Calculations on Ba3Ca3Bi2SbH3 (space group R32) with AM05 yield an electron effective mass of 0.28 m_e.

Calculations on the barium gadolinium oxide BaGd₂O₃ (space group P-3m1) with r2SCAN meta-GGA (remark: not the ground state) yield an elastic constant C13 of 68.97 GPa, an elastic constant C33 of 166.9 GPa, an elastic constant C44 of 74.62 GPa, a largest local magnetic moment (spin contribution) of 6.876 μ_B, a ν (Hill average) of 0.227 and a polycrystalline P-wave velocity of 4.682 km s⁻¹.

Calculations on cubic manganese hexafluorozirconate (ε_biax = +1% in the (001) plane) with PBE0 (remark: without LO-TO splitting) yield a highest-frequency Γ mode without LO–TO splitting of 632 cm^-1.

With HSE06 hybrid DFT, we obtain for HfZrVN2 (space group R3m) (on the lattice of HfZrNbN2) a density of states within about 0.2 eV of the Fermi energy of 0.398 states/eV per atom.

Calculations on Cs2SrHgCl6 (space group Fm-3m) with DFT (PBEsol) (remark: doubtful: two programs disagree under PBEsol) yield a directionally averaged hole effective mass (harmonic mean) of 0.849 m_e.

With optB88-vdW, we obtain for the Mn-Co compound MnCo (space group Pm-3m) a magnetic moment per atom of 2.01 μB/atom.

Calculations on zinc-blende BeSe (space group F-43m) with r2SCAN+D4 yield a V/N of 17.0 Å³/atom.

With BEEF-vdW, we obtain for Te (space group Fmmm) a V/N of 33.3 Å³/atom. Experimentally, Te (P3121) has a volume of 33.94 Å³/atom (diffraction).

With DFT (PBEsol), we obtain for CdHgSTe (space group R3m) (ε_biax = -1.2% in the (10-10) plane) a V/N of 29.1 Å³/atom.

Calculations on the palladium thallium fluoride PdTl₂F₆ (space group Fm-3m) with DFT-LDA yield a ΔEf of -1.71 eV atom⁻¹.

Calculations on the hafnium tungsten selenide HfW₄Se₁₀ (space group P-3m1) with r2SCAN+rVV10 yield a density of states within about 0.4 eV of the Fermi energy of 0.425 states/eV per atom.

Calculations on the Rh-Ag compound RhAg (space group Pm-3m) with rVV10 yield a magnetic moment per atom of 0.55 μB/atom.

With PET-OMat-S (machine-learned potential), we obtain for the Rh-Ir compound Rh₃Ir (space group Pm-3m) (-1.5% strain applied along the [001] axis) a strain energy per atom of 3.184 meV/atom and an axial stress under uniaxial loading (tensile positive) of -4.814 GPa.

Calculations on the gadolinium iridium silicide GdIrSi₃ (space group I4mm) with HSE06 hybrid DFT yield a V/N of 17.1 Å³/atom.

With DFT (PBEsol), we obtain for MoAlO4 (space group Cmmm) an incompressibility of 244 GPa.

With rev-vdW-DF2, we obtain for Li₂Ga₂Se₃S (space group C2) a ΔEf of -0.96 eV atom⁻¹.

With HSE06 hybrid DFT, we obtain for HgZn₃Se₂Te₂ (space group Pm) a computed band-gap energy of 0.97 eV.

With HSE06 hybrid DFT, we obtain for Ga₅N₄Sb (space group I-4m2) a computed band-gap energy of 0.00 eV.

Calculations on InCu₂PSe₄ (space group I-42m) with PET-MAD-S 1.6+D3(BJ) (machine-learned potential) yield a V/N of 23.6 Å³/atom.

Calculations on the indium gallium aluminum arsenide InGa₂AlAs₄ (space group I-4) with MS-B86bl yield a V/N of 24.6 Å³/atom.

With HISS, we obtain for PbSi₃CGe₃ (space group Amm2) a V/N of 18.8 Å³/atom.

Calculations on the gold tin antimonide AuSn₂Sb (space group R-3m) with HSE06 hybrid DFT yield a ΔEf of -0.01 eV atom⁻¹.

Calculations on the V-W-Pd compound VWPd₂ (space group Cmmm) with TPSS yield a ΔEf of -0.04 eV atom⁻¹.

With mTASK, we obtain for the Mg-Rh-Ga compound Mg₃RhGa₂ (space group Immm) a density of states within about 0.2 eV of the Fermi energy of 0.402 states/eV per atom.